CuInSiSe4 [I-4] was studied in DFT (r2SCAN), where its effective mass of electrons equals 0.19 m_0.
Within DFT-PBEsol, GaAl$_2$B$_2$Sb$_5$ [R3m] (uniaxially strained by -0.5% along [0001]) is found to have a lowest optical phonon frequency at Γ (imaginary shown as negative) of 35.47 cm-1.
HfPd$_3$Au$_2$ [Cmmm] was studied in hybrid DFT (HSE06), where its V/N equals 16.4 Å3/atom.
Within PET-OMat-S (machine-learned potential), paramontroseite VO$_2$ (+1.8% [001]/[100] shear strain) (remark: doubtful: it relaxed to a cell whose proportions differ from the given one's by over 8%) is found to have an energy difference ΔE with respect to the unstrained lattice of 0.618 meV per atom and a shear stress τ of 0.856 GPa.
L11 PdAg was studied in hybrid DFT (HSE06), where its density of electronic states g(E) within roughly 0.4 eV on either side of the Fermi level equals 0.257 states/eV per atom and its maximum zone-centre phonon frequency ω$_{max}$ of the modelled cell equals 178.4 cm-1.
Within hybrid DFT (HSE06), Au$_3$Ag [Pmm2] is found to have a density of electronic states g(E) within roughly 0.2 eV on either side of the Fermi level of 0.266 states/eV per atom and a Fermi velocity averaged over the Fermi surface of 13.27 10⁵ m/s.
Within r2SCAN+SOC, Ta$_3$MoRu$_4$Au$_4$ [Imm2] (remark: doubtful: it includes the strain energy of another functional's geometry) is found to have a heat of formation of -0.11 eV per atom.
tetragonal HfO$_2$ ((001) in-plane biaxial strain of -3.6%) was studied in SCAN, where its calculated minimum direct band gap equals 5.273 eV. Experiment gives unstrained HfO2 (monoclinic, P21/c) a smallest direct gap of 5.61 eV (powder, 300 K, diffuse reflectance).
Within SCAN+rVV10, Ba2SnO4 [Fddd] is found to have a heat of formation of -2.56 eV per atom.
Within DFT (r2SCAN), VCuAu$_2$ [I$\bar{4}$m2] (remark: not the ground state) is found to have a V/N of 15.4 Å3/atom.
LaH$_2$I [R$\bar{3}$m] was studied in r2SCAN+D3(BJ), where its effective mass of electrons equals 1.92 m_0.
Ba$_2$MnO$_2$Cl$_2$ [I4/mmm] (same cell size and shape as Sr$_2$MnO$_2$Cl$_2$) was studied in LDA+U, where its density of electronic states g(E) within roughly 0.2 eV on either side of the Fermi level equals 0.040 states/eV per atom, its spin polarization near E$_F$ equals 51.62 % and its maximum local spin moment equals 4.487 Bohr magnetons.
Within LDA+SOC, Pd2Si [P-62m] is found to have a density of electronic states g(E) within roughly 0.2 eV on either side of the Fermi level of 0.214 states/eV per atom.
ordered W$_{0.25}$Mo$_{0.75}$N [P$\bar{3}$m1] was studied in optB88-vdW, where its density of electronic states g(E) within roughly 0.2 eV on either side of the Fermi level equals 0.388 states/eV per atom.
Within hybrid DFT (HSE06), In$_2$SnBi$_2$ [C2/m] ((100) in-plane biaxial strain of +0.5%) (remark: doubtful) is found to have a density of electronic states g(E) within roughly 0.2 eV on either side of the Fermi level of 0.387 states/eV per atom.
VIrAl$_2$ [P4/mmm] was studied in DFT-PBEsol, where its heat of formation equals -0.47 eV per atom.
Within DFT-PBEsol, Pb$_2$Cd$_2$S$_3$Te [Pm] (+4.5% uniaxial deformation along [010], cell otherwise fixed) is found to have an energy difference ΔE with respect to the unstrained lattice of 9.749 meV per atom and a uniaxial stress (+ tensile, − compressive) of 2.308 GPa.
KNaO [P4/nmm] was studied in RPA@r2SCAN, where its heat of formation equals -1.32 eV per atom.
Within DFT-PBEsol, ZrZn$_2$Si [P4/mmm] (remark: without LO-TO splitting) is found to have a highest optical phonon frequency at Γ of 323 cm-1.
Within PET-OMAD-S (machine-learned potential), Sc$_3$Rh$_2$In$_3$ [P$\bar{6}$2m] is found to have a bulk modulus B of 98 GPa.
Within PET-OMAD-S (machine-learned potential), RbLiGa$_2$S$_4$ [I$\bar{4}$] ((100) in-plane biaxial strain of +3%) is found to have a V/N of 24.1 Å3/atom.
NaLi$_2$WO$_3$F$_3$ [R3] was studied in DFT (r2SCAN), where its V/N equals 11.2 Å3/atom.
SrCa$_2$Te$_3$ [P$\bar{3}$m1] was studied in mBJ, where its effective mass of electrons equals 0.41 m_0.
V$_2$BC [Amm2] was studied in rev-vdW-DF2, where its density of electronic states g(E) within roughly 0.2 eV on either side of the Fermi level equals 0.517 states/eV per atom and its Fermi velocity averaged over the Fermi surface equals 3.878 10⁵ m/s.